SmCo4C in P6/mmm | DFT-PBE | unit-cell parameter a: 5.051 Å | c-axis lattice parameter: 6.686 Å
BaAlGa in P-6m2 | PBEsol+D3(BJ) | lowest q = 0 optical phonon frequency ν_opt (minus sign if imaginary): 89.59 cm^-1
D019 Ti3Al | DFT (LDA) | E_form: -0.3 eV atom⁻¹; vs experimental value: formation enthalpy -96 kJ/mol
Sr2NbZrO6 in P4/mmm | PET-OMat-S (machine-learned potential) | atomic volume: 14 A^3/atom